{"formula": "nickelphosphide (Ni3P)", "xc": "HSE06+D3", "spin magnetic moment of Ni [μB]": 0.78}
{"formula": "Ni2Mo3O8", "sg": "P6_3mc, No. 186", "case": "on the r2SCAN+U structure", "xc": "r2SCAN with its own U and V", "spin magnetic moment of Ni [μB]": 1.76, "lab value": "ordered moment 1.1 μB (hexagonal, polar honeycomb M2Mo3O8 type, single crystal, for Ni, 2 K, single-crystal neutron diffraction)"}